Simulation summary

compound  symmetry  case  method  calculated band gap [eV]  expt.
Ba2ScTaO6 (barium scandium tantalum oxide)  #123  -  LDA  2.73  Ba2ScTaO6 (Fm-3m): band gap 4.66 eV (powder, diffuse reflectance)
Ga3SeP2  #71  -  r2SCAN  0.00  -
Zr2VMn intermetallic  #166  -  PBEsol+DMFT  0.00  -
YTiInAl intermetallic  #99  on the lattice of YScInAl  HSE06  0.00  -
Sr4GeSeI2  #10  on the lattice of Sr4GeTeI2  HSE06  0.76  -
Ta2NbWRu2 intermetallic  #65  at 20 GPa  HSE06  0.00  -
ordered BeS0.5Se0.5  #115  at 4 GPa  LDA  2.11  -
Ag2In3Sn  Fmm2  -  HSE06  0.00  -
Nb3CrMo4 intermetallic  #123  -  r2SCAN  0.00  -
NiInSn intermetallic  #139  -  HSE06  0.00  -
CdPd2Cu intermetallic  #225  -  LDA  0.00  -
SrScAgS3 (strontium scandium silver sulfide)  #63  on the lattice of SrScAgSe3  evGW@r²SCAN  3.61  -
Y3Sc2Al2N7 (yttrium scandium aluminum nitride)  #166  -  PBE0  1.76  -
ordered Si1.5Ge0.5C3  #8  -1.5% biaxial strain in the (100) plane  RS-DDH  1.32  -
LiTlCl2 (lithium thallium chloride)  #63  -1.5% biaxial strain in the (010) plane  mBJ  4.29  -
NbRh2 intermetallic  #63  -  HSE06  0.00  -
BaMgAu2Al2 intermetallic  #164  -  HSE06  0.00  -
YLu2F3Br6  C2/m  -  CAM-B3LYP+SOC  7.73  -
ordered Cs0.5Li0.5I  #129  -  evGW0@r²SCAN  5.91  -
Zn7SeTe6  #160  -  LDA  0.72  -
BaVPO6  P312  -  PBEsol+U  1.91  -
NiAu2CuSn2 intermetallic  #71  -  vdW-DF2  0.00  -
In3AlO6  P-6m2  -  rSCAN  1.78  -
chromium diantimonide (CrSb2)  #140  -  PBEsol+DMFT  0.00  CrSb2 (Pnnm): band gap 0.1 eV (single crystal, activated resistivity)